We ran vdW-DF on arsenic replacing antimony (As_{Sb}) in trigonal CdSb2O6 (P-31m, #162) (1 in 6) and found that its calculated widest DOS gap near the Fermi level EF is 1.734 eV and its calculated ε(lowest unoccupied) − ε(highest occupied) is 1.734 eV. As measured, CdSb2O6 (P-31m) has an optical gap of 3.48 eV (at an unstated temperature, from a diffuse-reflectance Tauc plot, on a powder).
When bismuth replacing titanium (Bi_{Ti}) in orthorhombic perovskite CaTiO3 (1 in 8) is calculated with RS-DDH, the calculated widest DOS gap near the Fermi level EF is 1.861 eV and the calculated ε(lowest unoccupied) − ε(highest occupied) is 0.000 eV. In experiments on undoped CaTiO3 (Pnma), the band gap is 3.5 eV (powder).
When tetragonal Mg4MnPd5(110) (P4/mmm, #123) (6.4 Å film) is calculated with r2SCAN+rVV10 (remark: not the ground state), the E_surf is 1.52 J/m².
When hexagonal AmCl3 (P63/m, #176) is calculated with DFT-r2SCAN (remark: doubtful), the calculated E_gap is 0.00 eV.
We ran optB86b-vdW on germanium replacing phosphorus (Ge_{P}) in triclinic In2GaPAs2 (P1, #1) (1 in 6) and found that its calculated ε(lowest unoccupied) − ε(highest occupied) is 0.000 eV.
When orthorhombic SrAuP (Immm, #71) is calculated with PET-OMat-S (machine-learned potential), the lowest zone-centre optic mode frequency (negative when imaginary) is 55.55 1/cm.
We ran DFT-r2SCAN on hexagonal ScAgSn(11-20) (P-6m2, #187) (4.7 Å film) and found that its E_surf is 1.06 J/m².
We ran DFT (LDA) on orthorhombic MgZn2S3(010) (Imm2, #44) (11.6 Å film) and found that its E_vac − E_VBM is 6.67 eV.